Simulation summary

formula	symmetry	system	method	remark	result	experiment
Au₂ZnGa₂	P3̄m1, trigonal	-	r2SCAN	-	density of states within about 0.2 eV of the Fermi level 0.265 states/eV per atom	-
PdNb2Te6	C2/m	-	r2SCAN+D3(BJ)	-	density of states within about 0.2 eV of the Fermi level 0.279 states/eV per atom	-
MgPd₆Ga₈	-	(101̄1) surface slab, thickness ≈ 12 Å, indices referred to the ordered cell, Sn substituted for the outermost Ga	mBEEF	-	density of states within about 0.2 eV of the Fermi level 0.330 states/eV per atom	-
Y₃Pd₂ (100) surface	P4/mbm, tetragonal	3.8-Å-thick slab	HISS	-	density of states within about 0.2 eV of the Fermi level 0.871 states/eV per atom	-
In₈Sn₃ (100) surface	C2/m, monoclinic	15.3-Å-thick slab	vdW-DF	doubtful: the cells may differ in a second way, such as a distortion that only some of them made, so their differences needn't come from the stated change	density of states within about 0.2 eV of the Fermi level 0.398 states/eV per atom	-
Ra₂LaOsO₆ (110) surface	Fm3̄m, cubic	9.1-Å-thick slab	r2SCAN	not the ground state	density of states within about 0.2 eV of the Fermi level 0.210 states/eV per atom; spin polarisation near the Fermi level 50.66 %; largest spin moment on one atom 1.392 μB	-
CuSn₂ (100) surface	Pnma, orthorhombic	8.0-Å-thick slab	PBEsol	-	density of states within about 0.2 eV of the Fermi level 0.450 states/eV per atom	-
HfZrTiTe₆	Cm, monoclinic	2D sheet, 1-layer-thick film	TASK	-	density of states within about 0.2 eV of the Fermi level 0.242 states/eV per atom	-
PdAuSnBi (112̄0) surface	P3m1, trigonal	6.4-Å-thick slab	r2SCAN	doubtful	density of states within about 0.2 eV of the Fermi level 0.679 states/eV per atom	-
eta-manganese(II) nitride	I4/mmm, tetragonal	-	r2SCAN	not the ground state	density of states within about 0.2 eV of the Fermi level 0.390 states/eV per atom; spin polarisation near the Fermi level 13.62 %; largest spin moment on one atom 3.364 μB	ordered moment 3.4 μB (for Mn, 11 K, neutron powder diffraction)
La₃Fe₂B₂N₃ (100) surface	I4/mmm, tetragonal	7.3-Å-thick slab	HSE06	-	density of states within about 0.2 eV of the Fermi level 0.210 states/eV per atom; spin polarisation near the Fermi level 8.38 %; largest spin moment on one atom 2.929 μB	-
Sr₃Ga₄ (100) surface	Immm, orthorhombic	10.7-Å-thick slab	r2SCAN	-	density of states within about 0.2 eV of the Fermi level 0.699 states/eV per atom	-
β-Cr2N	P-31m	(10-10) surface, 12.3 Å film	r2SCAN	-	density of states within about 0.2 eV of the Fermi level 0.870 states/eV per atom	-
PdNi₂Zn₃	-	(110) surface slab, thickness ≈ 8 Å, Pt substituted for the outermost Ni	HSE06	doubtful	density of states within about 0.2 eV of the Fermi level 0.401 states/eV per atom	-
SrCuGe	I4₁md, tetragonal	-	LDA	-	density of states within about 0.2 eV of the Fermi level 0.482 states/eV per atom	-
Ti₃Nb₃GeSi₂	-	(101̄0) surface slab, ca. 12 Å thick, in the ordered crystal's own setting	optB88-vdW	-	density of states within about 0.2 eV of the Fermi level 0.871 states/eV per atom	-
Ag₃In (100) surface	I4/mmm, tetragonal	8.3-Å-thick slab	v2-sregTM	doubtful	density of states within about 0.2 eV of the Fermi level 0.323 states/eV per atom	-
CoPdAs₆ (100) surface	C2/m, monoclinic	8.4-Å-thick slab	LDA	-	density of states within about 0.2 eV of the Fermi level 0.265 states/eV per atom	-
TaPt₈ (001) surface	I4/mmm, tetragonal	7.8-Å-thick slab	r2SCAN+SOC	-	density of states within about 0.2 eV of the Fermi level 0.952 states/eV per atom	-
Ni3Ag3Sn2	R-3m	-	r2SCAN	-	density of states within about 0.2 eV of the Fermi level 0.399 states/eV per atom	-
CoCuSnBi (112̄0) surface	P3m1, trigonal	8.1-Å-thick slab	LDA	-	density of states within about 0.2 eV of the Fermi level 0.890 states/eV per atom	-
HfCu₂In	-	(110) surface slab, thickness ≈ 9 Å, Ni substituted for the outermost Cu	HSE06	-	density of states within about 0.2 eV of the Fermi level 0.475 states/eV per atom	-
FeCoAl2	Fm-3m	-	PBEsol	-	density of states within about 0.2 eV of the Fermi level 0.915 states/eV per atom; mean Fermi velocity 2.890 10⁵ m/s	-
Nb2MoTe6	C2/m	sheet, 2 layers	r2SCAN+D3(BJ)	-	density of states within about 0.2 eV of the Fermi level 0.310 states/eV per atom	-